Simulation summary

NbV2CrN4 in Cmmm
functional: HSE06
remark: doubtful: the average over energy may be far from the value at the Fermi level itself, and can even change the other way
density of states within about 0.2 eV of the Fermi level: 0.156 states/eV per atom
spin polarisation near the Fermi level: -52.77 %

MnRu2Zn in Fm-3m, No. 225
functional: MACE-MPA-0 (machine-learned potential)
remark: not the ground state
lowest optical phonon at the zone centre (negative if imaginary): 163.5 cm⁻¹

Mo8Ni2Ta in C2/m, No. 12
functional: PBEsol
formation energy: 0.10 eV per atom

C7H6N4Te in P-1
functional: TASK
remark: doubtful
hole mass (harmonic mean over directions): 2.885 m_e

NbSi2TaY2 in P-4m2, No. 115
functional: r2SCAN
density of states within about 0.2 eV of the Fermi level: 0.978 states/eV per atom

As4InScY2 in I-4m2, No. 119
functional: PBEsol
formation energy: -1.05 eV per atom

AsCaHZn in R-3m, No. 166
functional: r2SCAN
electron effective mass: 0.47 electron masses

2H-CuO2Y in P63/mmc, No. 194, -4.5% biaxial strain in the (0001) plane
functional: vdW-DF-cx
electron effective mass: 0.66 electron masses

rhombohedral potassium niobium oxide in R3m, No. 160, -4.5% biaxial strain in the (11-20) plane, other dimensions held
functional: r2SCAN
electron effective mass: 0.43 electron masses

MoSi8Ta5 in Amm2, No. 38
functional: r2SCAN
volume: 14.9 Å³ per atom

monoclinic aluminium niobate in C2/m, No. 12, +0.75% uniaxial strain along [010]
functional: r2SCAN
remark: doubtful
hole mass (harmonic mean over directions): 3.006 m_e

AgAu3In3Pd2 in P-62m, No. 189
functional: PBEsol
formation energy: -0.23 eV per atom

HfCr4In3 in P4/mmm
functional: LDA
density of states within about 0.2 eV of the Fermi level: 0.727 states/eV per atom
spin polarisation near the Fermi level: -46.11 %
largest spin moment on one atom: 3.020 μB

P2AsSe2 in C2/m
functional: r2SCAN+D3(BJ)
density: 4.500 g/cm³
mean distance to the nearest neighbour: 2.293 Å
lattice constant a: 10.66 Å
lattice constant b: 3.608 Å
lattice constant c: 12.39 Å
β of the conventional cell: 114.1 °

Ca2PtRh3 in R-3m, No. 166
functional: MS2
density of states within about 0.2 eV of the Fermi level: 0.717 states/eV per atom

CsRbCu2F6 in I422
functional: PBE0
volume: 16.1 Å³ per atom

AlNa2ScTe4 in P2/m, No. 10
functional: PET-OMat-S (machine-learned potential)
bulk modulus: 33 GPa

Fe2Si3Ti in Cmmm, No. 65
functional: MS-B86bl
calculated band gap: 0.00 eV

C4HfV2W in C2/m, No. 12
functional: r2SCAN+D3(BJ)
volume: 10.0 Å³ per atom

gallium(II) sulfide (GaS) in Fm-3m, No. 225
functional: MS-B86bl
density of states within about 0.2 eV of the Fermi level: 0.421 states/eV per atom
mean Fermi velocity: 8.542 10⁵ m/s

molybdenum phosphide (MoP) in P-6m2, No. 187
functional: PBEsol
volume: 14.1 Å³ per atom
expt.: volume 14.35 Å³/atom (diffraction)

Cl2Fr3H in P-3m1, No. 164
functional: PBEsol
bulk modulus: 12 GPa

CsMnCl3 in Pm-3m
functional: PBEsol
lattice constant a: 5.007 Å
density: 3.892 g/cm³
mean distance to the nearest neighbour: 2.711 Å
shortest distance from Cl to its first shell of neighbours: 2.503 Å
longest distance from Cl to its first shell of neighbours: 2.503 Å
expt.: a = 5.111 Å (CsMnCl3 III (cubic perovskite), high-pressure form); CsMnCl3 (CsMnCl3 I (rhombohedral, 9-layer), R-3m): density 3.49 g/cm³ (X-ray density)

FeRh8 in I4/mmm, No. 139
functional: r2SCAN-L
density of states within about 0.2 eV of the Fermi level: 1.272 states/eV per atom
spin polarisation near the Fermi level: 20.14 %
largest spin moment on one atom: 2.755 μB

NbMo5 in P-3m1
functional: MS2
density of states within about 0.2 eV of the Fermi level: 0.510 states/eV per atom

MoTe8Ti2V in Pmm2, No. 25
functional: LDA
magnetic moment: 0.00 μB per atom

In4NPSb2 in R3m, No. 160, -1.5% biaxial strain in the (0001) plane
functional: r2SCAN
strain normal to the (0001) plane: 0.992 %

AuSbTe2 in Cmmm, No. 65
functional: r2SCAN
volume: 27.1 Å³ per atom

hcp krypton, at 1.5 GPa
functional: PET-OMat-S+D3(BJ) (machine-learned potential)
shear modulus (Hill average): 3.91 GPa
Young's modulus (Hill average): 11.16 GPa
elastic constant C11: 30.50 GPa
elastic constant C12: 23.08 GPa
elastic constant C13: 20.96 GPa
elastic constant C33: 32.65 GPa

Mg2Y3 in P4/mmm, at 6 GPa
functional: optPBE-vdW
density of states within about 0.2 eV of the Fermi level: 1.182 states/eV per atom

Pd4Ni3Ga in I4/mmm
functional: PBEsol+DMFT
largest lasting moment of a d shell in the paramagnet: 0.665 μB
largest instantaneous moment of a d shell: 1.058 μB
mass enhancement of the quasiparticles: 3.098

AgCu2MnSe4 in P1, No. 1
functional: r2SCAN
magnetic moment: 0.27 μB per atom